First-principles data

DD-RSH-CAM gives a neutral Bi-site vacancy (VBi) in Bi2 Li4 Sr1 (R-3m, #166) (cell size N<sub>atoms</sub> = 49) a largest single-site spin moment (m<sub>max</sub>) of 0.026 μ_B.

GAM predicts that the (100) Cl2 H3 Rb5 surface (C2/m, #12) (12.5 Å thick film) has a CBM depth below vacuum of 1.27 eV.

r²SCAN+SOC gives a neutral Cu-site vacancy (VCu) (site 2 of 3) in Ca2 Cu9 Y1 (C2/m, #12) (36-atom cell, chemical potentials of the pure elements) (remark: doubtful: it includes the strain energy of another functional's geometry) a defect formation energy of 1.07 eV.

hybrid DFT (HSE06) predicts that Ce1 Ru1 Sn1 (C2/m, #12) has a density of states within about 0.2 eV of the Fermi energy of 0.366 states/eV per atom.

DFT (PBEsol) predicts that neutral antisite Ga on the Zr sublattice (GaZr) (6-fold site) in C3 Ga1 Zr4 (P6<sub>3</sub>/mmc, #194) (48-atom cell, chemical potentials of the pure elements) has a defect formation energy of 5.41 eV.

DFT (PBEsol) predicts that a Mo substitutional on Zr (MoZr) in m-ZrO<sub>2</sub> (1/8 substitution) has a calculated widest DOS gap near the Fermi level E<sub>F</sub> of 2.007 eV and a calculated electronic gap between occupied and empty levels of 0.903 eV. Measurements on undoped ZrO2 (P21/c) find a band gap of 5.5 eV.

rev-vdW-DF2 predicts that HfSnTe4 (P3m1) has a density of states within about 0.4 eV of the Fermi energy of 0.420 states/eV per atom.

DFT (PBEsol) gives the (111) surface of CrRh3 (Pm-3m) (4.3 Å film) (remark: doubtful) a density of states within about 0.2 eV of the Fermi energy of 1.565 states/eV per atom.

hybrid DFT (HSE06) gives C11 K6 Pd6 Rb6 Si1 (P31m, #157) a calculated widest DOS gap near the Fermi level E<sub>F</sub> of 1.799 eV and a calculated electronic gap between occupied and empty levels of 1.799 eV.

HISS predicts that the (100) Ba4 Bi2 O1 surface (I4mm, #107) (10.4 Å thick film) has a CBM depth below vacuum of 1.85 eV.

SCAN+rVV10 gives a neutral Te-site vacancy (VTe) (site 1 of 6) in Cd4 Hg1 Te6 Zn1 (Cm, #8) (cell size N<sub>atoms</sub> = 36) a calculated widest DOS gap near the Fermi level E<sub>F</sub> of 0.821 eV and a calculated electronic gap between occupied and empty levels of 0.821 eV.

DFT (PBEsol) gives Co3 Fe3 Ni1 Pt1 (C2/m, #12) a V/N of 11.4 Å³ per atom.

HISS predicts that the (11-20) Br6 Cd1 In1 Tl1 surface (P312, #149) (7.0 Å thick film) has a calculated direct band gap of 4.497 eV.

PBEsol+DMFT predicts that a neutral native vanadium interstitial in I6 Nb1 V1 (P-31m, #162) (cell size N<sub>atoms</sub> = 24) has a maximum dynamically screened moment of a d shell in the paramagnetic state of 3.006 μ_B and a maximum short-time (τ = 0) d-shell moment of 3.096 μ_B.

SCAN+rVV10 gives Ca1 Cu2 O4 (Pmna, #53) (remark: doubtful: it includes the strain energy of another functional's geometry) an E<sub>form</sub> of -1.54 eV/atom.

BLYP predicts that a Hf substitutional on Zr (HfZr) (7-fold site) in Co1 Si3 Zr3 (C2/m, #12) (1/18 substitution) (remark: doubtful: it includes the strain energy of another functional's geometry) has a substitution energy E<sub>sub</sub> of 0.29 eV.